Computed values

CsCo₂P₂ (I4/mmm) / BLYP / average volume per atom 21 Å^3/atom
Y₂O₂Te (I4/mmm) / LAK / average volume per atom 20 Å^3/atom
PtBiTe (Pmn2₁) / r2SCAN meta-GGA / average volume per atom 26 Å^3/atom
TlZnF₃ (Pm-3m) / DFT-LDA / average volume per atom 13 Å^3/atom
roquesite (CuInS₂) / WC / average volume per atom 21 Å^3/atom [experiment: volume = 21.20 Å³/atom (diffraction)]
NiCu₄ (I4/m), (001) biaxial strain, ε = +2.4% / optPBE-vdW / average volume per atom 12 Å^3/atom
ordered GeS₀.₅Se₀.₂₅Te₀.₂₅ (Cm), at p = 2 GPa / DFT-LDA / average volume per atom 21 Å^3/atom
MgInAlO4 (R3m), +2% uniaxial strain along [0001] / PET-MAD-S 1.6+D3(BJ) (machine-learned potential) / average volume per atom 11 Å^3/atom
AgLiCdO₂ (P3m1) / MS-PBEl / average volume per atom 13 Å^3/atom
TlPbGaH6 (P3m1) / PET-MAD-S 1.6 (machine-learned potential) / average volume per atom 14 Å^3/atom
PdS2F (C2221) / MS-PBEl / average volume per atom 17 Å^3/atom
ordered Mo₀.₅W₀.₅SeTe (P3m1) / r²SCAN+rVV10 / average volume per atom 23 Å^3/atom
Ag₂HgSnS₄ (I-42m) / DFT-LDA / average volume per atom 23 Å^3/atom
Pt2P3N (P21) / DFT (PBEsol) / average volume per atom 14 Å^3/atom
BaPdZnIn (R3m) / DFT-LDA / average volume per atom 25 Å^3/atom
niningerite (MgS) / DFT (PBEsol) / average volume per atom 17 Å^3/atom [experiment: volume = 17.61 Å³/atom (diffraction)]